## Al4As4In3P3 [R3m], Si on the P site (Si(P)) (site 3 of 3), 1 in 12
DFT (PBEsol) results
a: 4.078 angstrom
c-axis lattice parameter: 69.93 angstrom
average bond length at the dopant site (4 nearest neighbors): 2.502 angstrom
lattice volume change on a per-atom basis: 0.241 %

## WMoS4 [P-6m2]
GW (G0W0 from LDA) results
calculated Eg: 1.16 eV
experimental value: WMoS4 (alloy, P63/mmc): band gap 1.4 eV (photoluminescence at ambient conditions)

## CrNi3 [I4/mmm], (100) surface, 6.9 Å film
DFT (PBE) results
remark: not the ground state
net magnetic moment μ: 0.37 μB per atom

## Al6As5P [P3m1]
PW91 results
calculated widest band gap in the vicinity of the Fermi level: 1.495 eV
calculated occupied-unoccupied gap: 1.495 eV

## GeH, nanosheet
hybrid DFT (HSE06) results
calculated widest band gap in the vicinity of the Fermi level: 2.142 eV
calculated occupied-unoccupied gap: 2.142 eV

## half-Heusler BiMgNi, (110) facet, 6.7 Å film
DFT (PBE) results
calculated Eg: 0.00 eV

## ordered Ni2Ge0.25Si0.75 [Pm], neutral vacant Ni site (Va(Ni)) (site 2 of 8), 24-atom cell, from the pure elements
DFT (r2SCAN) results
remark: doubtful: it includes the strain energy of another functional's geometry
energy of formation: 0.99 eV

## S2Se [C2]
PBE+D3(BJ) results
static dielectric constant ε0: 9.6

## KLiNbO6Ta [R3]
MACE-MPA-0+D3(BJ) (machine-learned potential) results
remark: doubtful: the cell and its end members may not have kept one structure
E_mix (ref. KLiTa2O6 and KLiNb2O6, both R3): 1.063 meV/atom

## monoclinic HNaO, (010) facet, 5.1 Å film
DFT (PBEsol) results
specific surface energy: 0.50 J/m^2

## GeSi2 [C2/m], neutral vacant Si site (Va(Si)) (site 4 of 4), 36-atom cell, Si-rich
DFT (PBE) results
energy of formation: 3.07 eV

## perovskite CrO3Y, (100) facet, 5.6 Å film
DFT (r2SCAN) results
remark: not the ground state
largest single-site spin moment (m_max): 2.807 μ_B